formula & symmetry & functional & remark & result & measured \\
\hline
LaMnSb & P4/nmm & r2SCAN & - & largest site-resolved magnetic moment 3.95 Bohr magnetons; magnetization 0.48 T; absolute spin polarisation at the Fermi level 2 %; FM stabilisation energy against the most favourable competing order 23 meV per magnetic atom & - \\
Ba$_2$MnS$_3$ & C222$_1$, no. 20 & r2SCAN & - & largest site-resolved magnetic moment 4.00 Bohr magnetons; magnetization 0.00 T; FM stabilisation energy against the most favourable competing order -109 meV per magnetic atom & Ba2MnS3 (orthorhombic Pnma): ordered moment = 3.38 μB (single crystal, for Mn, 4 K, single-crystal neutron diffraction) \\
Ca$_2$Fe$_3$O$_7$ & R3m, no. 160 & r²SCAN+U & - & largest site-resolved magnetic moment 3.71 Bohr magnetons; magnetization 0.00 T; FM stabilisation energy against the most favourable competing order -272 meV per magnetic atom & - \\
CaMn4Al8 & I4/mmm & r2SCAN & - & largest site-resolved magnetic moment 3.09 Bohr magnetons; magnetization 0.00 T; absolute spin polarisation at the Fermi level 0.0 %; FM stabilisation energy against the most favourable competing order -18 meV per magnetic atom & - \\
HfCrSi & Pnma, no. 62 & r2SCAN & - & largest site-resolved magnetic moment 2.52 Bohr magnetons; magnetization 0.00 T; absolute spin polarisation at the Fermi level 0.0 %; FM stabilisation energy against the most favourable competing order -220 meV per magnetic atom & - \\
MnCrGeO6 & P42nm & r²SCAN+U & - & largest site-resolved magnetic moment 2.59 Bohr magnetons; magnetization 0.00 T; FM stabilisation energy against the most favourable competing order -7 meV per magnetic atom & - \\
iron trifluoride & Im$\bar{3}$, no. 204 & HSE06 & - & largest site-resolved magnetic moment 4.12 Bohr magnetons; magnetization 0.00 T; FM stabilisation energy against the most favourable competing order -147 meV per magnetic atom & FeF3 (R-3c): saturation magnetisation = 0.004 T (300 K); FeF3 (pyrochlore, Fd-3m): ordered moment = 3.32 μB (for Fe, neutron diffraction) \\
EuPSO7 & P1 & r2SCAN & the magnetic order is undecided & largest site-resolved magnetic moment 5.94 Bohr magnetons; magnetization 0.47 T; FM stabilisation energy against the most favourable competing order 0.0 meV per magnetic atom & - \\
GdCo$_2$ & Fd$\bar{3}$m, no. 227 & r2SCAN & - & largest site-resolved magnetic moment 7.41 Bohr magnetons; magnetization 1.27 T; absolute spin polarisation at the Fermi level 77 %; FM stabilisation energy against the most favourable competing order -119 meV per magnetic atom & saturation magnetisation = 0.503 T (MgCu2 type, 298 K) \\
TiRh$_2$Al$_2$ & P4/mmm, no. 123 & r2SCAN & - & largest site-resolved magnetic moment 0.55 Bohr magnetons; magnetization 0.00 T; absolute spin polarisation at the Fermi level 0.0 %; FM stabilisation energy against the most favourable competing order -7.3 meV per magnetic atom & - \\
TiV$_2$O$_4$ & Cmmm, no. 65 & r2SCAN & - & largest site-resolved magnetic moment 1.94 Bohr magnetons; magnetization 0.00 T; FM stabilisation energy against the most favourable competing order -279 meV per magnetic atom & - \\
NaMn$_3$O$_6$ & C2/m, no. 12 & r²SCAN+U & - & largest site-resolved magnetic moment 3.36 Bohr magnetons; magnetization 0.00 T; FM stabilisation energy against the most favourable competing order -9 meV per magnetic atom & - \\